MnPdGe (P-62m): calculated and measured properties

Net moment: expt.: 1.17 μB/atom (at 6 K); 1.167 μB (saturation moment per atom, powder, 6 K, saturation magnetization) | calculated: DFT (PBEsol) 1.117 μB/atom; WC 1.093 μB/atom; DFT (r2SCAN) 1.177 μB/atom; DFT (PBE) 1.098 μB/atom; AM05 1.113 μB/atom; DFT (LDA) 1.061 μB/atom
Lattice constant c: expt.: 3.577 Å (diffraction) | calculated: DFT (PBEsol) 2.999 Å; DFT (LDA) 2.98 Å; DFT (PBE) 3.174 Å
Lattice constant a: expt.: 6.639 Å (diffraction); 6.645 Å | calculated: DFT (LDA) 6.921 Å; DFT (PBE) 7.012 Å; DFT (PBEsol) 6.997 Å